Task: estimate the rVV10 result for CaO.
Answer: volume 14 Å3/atom
In the lab, it shows a volume of 13.94 Å³/atom (298 K, diffraction).

Task: estimate the r2SCAN result for CaGeO3 perovskite [Pnma].
Answer: bulk modulus 198 GPa
Experiment gives it a bulk modulus of 194 GPa (GdFeO3-type perovskite, isothermal, from high-pressure compression).

Q: What does HSE06+D3 give for jeppeite (K2Ti6O13) [C2/m]?
A: The volume is 12 Å3/atom.
Measurements on it find a volume of 12.73 Å³/atom (diffraction).

Task: estimate the r2SCAN result for BiCu3S3 [P212121].
Answer: unit-cell parameter a 6.813 Å, b-axis lattice constant 7.622 Å and lattice constant c 10.352 Å
Experiment gives it a = 6.716, b = 7.723, c = 10.395 Å (diffraction, on the paper's own axes).

Task: estimate the optB88-vdW result for RbBiGeS4 [P2_1/c].
Answer: calculated Eg (direct) 1.81 eV

Task: estimate the HSE06 result for LiNb3O8 [P2_1/c].
Answer: volume 11 Å3/atom
Experiment gives it a volume of 11.40 Å³/atom (diffraction).

Task: estimate the PBE0 result for AlBr3 [P2_1/c] (remark: it relaxed far from the starting structure).
Answer: calculated bandgap 6.4 eV

Q: What does revPBE+D3 give for Ba8Sn4S15 [Pca2_1]?
A: The volume is 28 Å3/atom.

Task: estimate the r²SCANh result for scheelite-type BaWO4 [I4_1/a] (on the r2SCAN structure).
Answer: calculated Eg (direct) 6.15 eV

Task: estimate the r2SCAN result for spinel-type K2Zn(CN)4.
Answer: binding energy per atom relative to free atoms 5.00 eV atom⁻¹

Q: What does revPBE+D3 give for chalcopyrite AgGaS2 [I-42d]?
A: The volume is 21 Å3/atom.
As measured, it has a volume of 21.30 Å³/atom (diffraction).

Q: What does rev-vdW-DF2 give for filled skutterudite CeOs4P12?
A: The spin magnetic moment of Ce is 0.00 μB.

Q: What does revPBE+D3 give for 2H-SnS2 [P-3m1]?
A: The bulk modulus is 44 GPa.
In the lab, it shows a bulk modulus of 29 GPa (berndtite, single crystal, linear P-V fit to 5 GPa, static compression).

Task: estimate the HSE06 result for K3SmGa3B12S12I [P6322].
Answer: unit-cell parameter a 12.956 Å and lattice constant c 9.337 Å
Experimentally, it has a = 12.921, c = 9.318 Å (293 K, diffraction).

Task: estimate the MS2 result for 3R-CuInO2.
Answer: unit-cell parameter a 3.310 Å and lattice constant c 17.284 Å
In experiments on it, a = 3.292, c = 17.388 Å (diffraction).

Q: What does revTPSS give for CoF2 [P42/mnm]?
A: The unit-cell parameter a is 4.699 Å and the lattice constant c is 3.197 Å.
Experimentally, it has a = 4.7, c = 3.19 Å (rutile).

Task: estimate the vdW-DF3-opt2 result for CaCu5-type LaNi5 [P6/mmm].
Answer: bulk modulus 146 GPa
In experiments on LaNi5 (P6/mmm), the bulk modulus is 126.8 GPa (single crystal).

Task: estimate the r²SCAN+D4 result for LiN3 [C2/m].
Answer: volume 11 Å3/atom

Task: estimate the LAK result for NiCr2O4 [Fd-3m].
Answer: total magnetic moment per atom 0.6 μ_B/atom
Measurements on it find a saturation moment per atom of 0.0471 μB (spinel, 4 K).

Q: What does PBEsol give for c-BP (remark: of the electrons alone, at long wavelengths)?
A: The RI is 3.05 and the birefringence is 0.000.
When it is measured, the refractive index is 3.1 (zincblende, visible range).

Q: What does PET-OMat, Reuss's bound at 300 K, on a structure that the potential relaxed and DFT didn't give for cubic Laves phase GdAl2?
A: The bulk modulus is 71 GPa.
As measured, it has a bulk modulus of 78 GPa.

Q: What does rev-vdW-DF2 give for ErSi [Cmcm]?
A: The unit-cell parameter a is 4.208 Å, the b-axis lattice constant is 10.383 Å and the lattice constant c is 3.788 Å.
In experiments on it, a = 4.19, b = 10.35, c = 3.78 Å (diffraction, on the paper's own axes).

Q: What does SCAN give for TlInP2Se6 [P-1]?
A: The formation energy is -0.3 eV atom⁻¹.

Q: What does HSE06 give for manganocolumbite (MnNb2O6) (on the r2SCAN structure) (remark: on the structure from r²SCAN)?
A: The optical dielectric constant is 4.95.

Q: What does r²SCAN+D3 give for Tl-2212 (Tl2Ba2CaCu2O8) (remark: in its own antiferromagnetic order)?
A: The total magnetic moment per atom is 0.0 μ_B/atom.

Q: What does vdW-DF2 give for pyrite FeS2?
A: The calculated Eg (direct) is 0.78 eV.

Q: What does PET-OMATPES (a learned potential that was trained on r²SCAN), at its own relaxed structure and not DFT's give for cubic Laves phase YbAl2?
A: The formation energy is -0.5 eV atom⁻¹.

Task: estimate the LAK result for cubic V3Si.
Answer: bulk modulus 194 GPa
In the lab, V3Si (Pm-3n) shows a bulk modulus of 171 GPa (300 K).

Task: estimate the PBE0 result for ZrCl3 [P63/mcm].
Answer: unit-cell parameter a 7.164 Å and lattice constant c 6.095 Å
As measured, it has a = 6.384, c = 6.134 Å (β).

Q: What does PBE0 give for FeGe2 [I4/mcm] (remark: in its own antiferromagnetic order)?
A: The total magnetic moment per atom is 0.0 μ_B/atom.

Task: estimate the PBE result for La3Se4 [I-43d].
Answer: volume 27 Å3/atom
In the lab, it shows a volume of 26.45 Å³/atom (diffraction).

Task: estimate the r²SCAN+rVV10 result for α-KHF2 (remark: the highest of several in any direction).
Answer: wavenumber of the LO mode at the zone centre 1714 cm^-1